## Ga$_{4}$SiGe$_{3}$O$_{14}$ (space group R-3m)
MACE-MPA-0 (machine-learned potential) results
elastic constant C$_{11}$: 232.3 GPa
elastic constant C$_{12}$: 113.5 GPa
elastic constant C$_{13}$: 165.0 GPa
elastic constant C$_{33}$: 379.4 GPa
elastic constant C$_{44}$: 89.92 GPa

## Rb3Al2GaBi3H3 (space group R3), +1% uniaxial strain along [1-100]
HSE06 results
remark: without LO-TO splitting
highest-frequency Γ mode without LO–TO splitting: 1605 cm-1

## BeCu2BrCl3 (space group Cm)
r2SCAN results
cell volume per atom: 21 Å3/atom

## MgHgS2 (space group Pmc21)
r2SCAN results
computed E$_{gap}$: 1.6 eV

## Ba2Sr2AsSbI2 (space group P2/m), on the lattice of Ba2Sr2AsSbBr2
PBEsol results
lowest zone-center optical phonon frequency (negative if imaginary): 36.55 cm-1

## NiV2Te4 (space group C2/m)
r2SCAN results
remark: without LO-TO splitting
highest-frequency Γ mode without LO–TO splitting: 281 cm-1

## Ca$_{2}$LaTaSe$_{6}$ (space group R-3)
GAM results
bulk elastic modulus: 45 GPa

## Ga$_{9}$NAs$_{8}$ (space group P31m)
GFN1-xTB (tight binding) results
elastic constant C$_{44}$: 27.07 GPa
Poisson's ratio ν$_{H}$ in the Hill approximation: 0.283
calculated Vickers hardness (empirical relation): 4.547 GPa
longitudinal sound speed in the polycrystalline material: 4.429 km/s
speed of sound (shear waves, polycrystal): 2.437 km/s
θ$_{D}$ from elastic constants: 286.1 K

## Ti$_{2}$W$_{2}$C$_{3}$ (space group I4/mmm)
PBEsol results
lowest zone-center optical phonon frequency (negative if imaginary): 131.9 cm-1
basal-plane resistivity due to electron-phonon scattering at room temperature: 29.51 μΩ·cm
c-axis electron-phonon resistivity at room temperature: 47.89 μΩ·cm
dimensionless electron–phonon coupling λ$_{el}$-ph: 0.647
electron mean free path at room temperature: 3.285 nm

## Zr$_{3}$Ti$_{2}$Cu (space group P4/mmm)
PBEsol+DMFT results
largest long-lived d-shell local moment in the paramagnetic state: 0.177 Bohr magnetons
largest equal-time local magnetic moment of any d shell: 1.655 Bohr magnetons
mass enhancement m*/m: 1.091

## ordered Mg$_{0.5}$Cd$_{0.5}$O (space group R3m)
r2SCAN results
remark: without LO-TO splitting
highest-frequency Γ mode without LO–TO splitting: 576 cm-1

## infinite-layer SrCuO$_{2}$, +1.5% strain applied along the [100] axis
HSE06 results
electronic density of states near the Fermi level (within about 0.2 eV): 0.141 states/eV per atom
energy relative to the unstrained structure: 1.554 meV per atom
uniaxial normal stress (compression negative): 2.470 GPa

## WIrGe (space group F-43m)
HSE06 results
elastic constant C$_{44}$: 74.84 GPa
Poisson's ratio ν$_{H}$ in the Hill approximation: 0.381
longitudinal sound speed in the polycrystalline material: 4.728 km/s
speed of sound (shear waves, polycrystal): 2.072 km/s
θ$_{D}$ from elastic constants: 270.5 K

## ordered Sc$_{0.8}$Ga$_{0.2}$N (space group Immm)
HSE06 results
formation energy per atom: -1.7 eV atom⁻¹

## POF (space group P21)
rVV10 results
cell volume per atom: 16 Å3/atom

## La$_{3}$AuS$_{6}$ (space group P-1), -3.6% equibiaxial strain in (001)
r2SCAN+SOC results
energy relative to the unstrained structure: 22.84 meV per atom
avg. in-plane stress (+ = tension): -3.986 GPa

## Y2ZnIn (space group P4/mmm), +2.4% uniaxial strain along [001]
r2SCAN results
lattice parameter a: 3.603 Å
lattice parameter c: 7.595 Å
mass per unit volume: 6.031 g/cc
average distance from each atom to its closest neighbor: 3.137 Å
minimum first-shell distance around Y: 3.095 Å
longest Y–neighbour distance in the first coordination sphere: 4.078 Å

## Li$_{3}$TaO$_{4}$ (space group C2/m), -2% equibiaxial strain in (001)
r2SCAN results
computed E$_{g}$^dir: 2.927 eV
lab value: unstrained Li3TaO4 (alloy, Fm-3m): smallest direct gap 4.95 eV (diffuse reflectance)

## ordered Cd$_{0.25}$Zn$_{0.75}$S (space group P-4m2)
r2SCAN results
remark: without LO-TO splitting
highest-frequency Γ mode without LO–TO splitting: 328 cm-1

## MgPd$_{3}$Ni$_{2}$ (space group P-3m1)
r2SCAN results
mass per unit volume: 9.277 g/cc
average distance from each atom to its closest neighbor: 2.575 Å
lattice parameter a: 4.268 Å
lattice parameter c: 5.231 Å
average of the 8 shortest interatomic distances from the Ni site: 2.610 Å

## Al6P2AsSb3 (space group P3m1)
AM05 results
formation energy per atom: -0.2 eV atom⁻¹

## CaAgGeSi2 (space group I4mm)
vdW-DF3-opt2 results
electronic density of states near the Fermi level (within about 0.2 eV): 0.231 states/eV per atom

## SnSe (space group P3m1), +2.4% biaxial strain in (0001), no Poisson relaxation
LDA results
remark: doubtful: it relaxed to a cell whose proportions differ from the given one's by over 8%; without LO-TO splitting
highest-frequency Γ mode without LO–TO splitting: 155 cm-1

## GaNbO$_{4}$ (space group I-4m2), keeping the AlNbO$_{4}$ lattice
DD-r2SCANH results
computed E$_{gap}$: 3.8 eV